Calculated properties

Calculations on the (10-10) surface of Pt2Si [P-62m] (16.9 Å film) with DFT (LDA) yield a work function Φ of 5.23 eV. In experiments on Pt2Si (I4/mmm), the work function is 5.6 eV. Calculations on the (11-20) Ti₄C₃N surface [R-3m, rhombohedral] (4.5 Å film) with DFT-PBEsol yield a work function Φ of 3.95 eV. Calculations on the (110) body-centered cubic tantalum surface (4.7 Å film) with DFT-PBE yield a work function Φ of 4.58 eV. As measured, it has a work function of 4.8 eV (bcc, single crystal, (110) face, thermionic emission). With DFT-PBE, we obtain for the (010) surface of TaWMo intermetallic [Cmmm, orthorhombic] (6.8 Å film) a work function Φ of 4.70 eV. Calculations on the (111) surface of Mg₃Bi intermetallic [Pm-3m, cubic] (10.5 Å film) with DFT-PBEsol yield a work function Φ of 3.69 eV. Calculations on the (100) surface of Hf3Ge2 [P4/mbm] (10.7 Å film) with MS2 yield a work function Φ of 3.91 eV. With r²SCAN+D3(BJ), we obtain for a sheet of LiSbSe₂ [P4/nmm, tetragonal] (2 layers) (remark: doubtful) a work function Φ of 4.59 eV. With DFT-PBEsol, we obtain for a (111) film of PtNi₃ intermetallic (about 8 Å thick) a work function Φ of 5.31 eV. Calculations on the (10-10) hcp strontium surface (3.6 Å film) with optB86b-vdW yield a work function Φ of 2.63 eV. When Sr (Fm-3m) is measured, the work function is 2.74 eV (mean of literature values, surface cleanliness less certain). With DFT (r2SCAN), we obtain for the (001) surface of MnP-type NiSi [Pnma] (8.4 Å film) a work function Φ of 4.50 eV. In the lab, NiSi (Pnma) shows a work function of 4.84 eV. Calculations on the (010) surface of PtNiGe₂ (platinum nickel germanide) [Pmc2₁, orthorhombic] (6.1 Å film) with DFT-PBE yield a work function Φ of 4.71 eV. Calculations on the (110) surface of TiCrN₂ (titanium chromium nitride) [P4/mmm, tetragonal] (4.2 Å film) with DFT-PBE yield a work function Φ of 3.15 eV. Calculations on the (111) surface of tungsten (W) [Im-3m, cubic] (12.9 Å film) with DFT-PBE yield a work function Φ of 4.13 eV. Experimentally, the (111) surface of W (Im-3m) has a work function of 4.6 eV ((111) face, clean substrate before CO adsorption). Calculations on the (101) surface of cupric oxide (CuO) [P4₂/mmc, tetragonal] (7.6 Å film) with DFT-PBEsol yield a work function Φ of 5.43 eV. Experimentally, CuO (C2/c) has a work function of 5.34 eV (photoelectric threshold of semiconductor, surface possibly not fully clean). With DFT (r2SCAN), we obtain for the (110) surface of potarite (PdHg) [P4/mmm, tetragonal] (12.7 Å film) a work function Φ of 4.45 eV. With DFT-PBEsol, we obtain for the (10-10) surface of WC [P63/mmc] (7.6 Å film) a work function Φ of 4.68 eV. Measurements on WC (P-6m2) find a work function of 3.6 eV (298 K). With DFT-PBE, we obtain for the (111) surface of Ag₃Pt intermetallic [Pm-3m, cubic] (6.9 Å film) a work function Φ of 4.75 eV. Calculations on a (110) film of HfCoSi (hafnium cobalt silicide) (about 8 Å thick (on the ordered crystal's own axes)) with r²SCAN+rVV10 yield a work function Φ of 3.84 eV. With DFT (r2SCAN), we obtain for Pb substituting for Sb (site 2 of 2) in a sheet of GeSb2Te4 (12.5% Pb) (remark: doubtful) a work function Φ of 4.97 eV. Calculations on the (010) surface of ZrPtSi₂ (zirconium platinum silicide) [Pmc2₁, orthorhombic] (13.9 Å film) with DFT-PBEsol yield a work function Φ of 3.07 eV. With revPBE, we obtain for the (101) surface of ditantalum silicide (Ta₂Si) [I4/mcm, tetragonal] (9.7 Å film) a work function Φ of 3.86 eV. Calculations on the (10-10) surface of Ti3CN2 [P-3m1] (10.5 Å film) with DFT (r2SCAN) yield a work function Φ of 3.93 eV. Calculations on the (11-20) ordered Sc₀.₇₅In₀.₂₅N surface [R-3m, rhombohedral] (4.9 Å film) with DFT-PBE yield a work function Φ of 3.99 eV. Calculations on Bi substituting for Se (next to 6 Ge) in a sheet of ScGe2SbSe5 (5% Bi) with DFT-PBEsol (remark: doubtful) yield a work function Φ of 4.88 eV. Calculations on the (0001) TaGeSi surface [P3₂12, trigonal] (6.7 Å film) with DFT (r2SCAN) yield a work function Φ of 4.32 eV. Calculations on the (100) surface of Pd₂InSb (palladium indium antimonide) [Pmn2₁, orthorhombic] (3.9 Å film) with DFT-PBEsol yield a work function Φ of 4.33 eV. Calculations on the (111) fcc palladium surface (11.4 Å film) with DFT-PBEsol yield a work function Φ of 5.35 eV. Experimentally, it has a work function of 5.44 eV ((111) face). Calculations on the (11-20) surface of silicon carbide (SiC) [R-3m, rhombohedral] (6.2 Å film) with DFT (LDA) yield a work function Φ of 5.19 eV. When SiC (4H, P63mc) is measured, the work function is 4.5 eV. With DFT-PBEsol, we obtain for the (110) fluorite-type Al₂Cu surface [Fm-3m, cubic] (10.1 Å film) a work function Φ of 4.54 eV. Calculations on Cl substituting for S (site 1 of 3) in a sheet of Pt4SeS7 (1 in 21) with DFT-PBE (remark: doubtful) yield a work function Φ of 4.96 eV. With DFT-PBE, we obtain for the (001) surface of nickel diarsenide (NiAs₂) [C2/c, monoclinic] (5.2 Å film) a work function Φ of 4.87 eV. With DFT-PBE, we obtain for a (10-10) film of CrFe2 (about 10 Å thick ({211} on the underlying cubic axes), with Mn for the outermost Fe) (remark: doubtful) a work function Φ of 3.79 eV.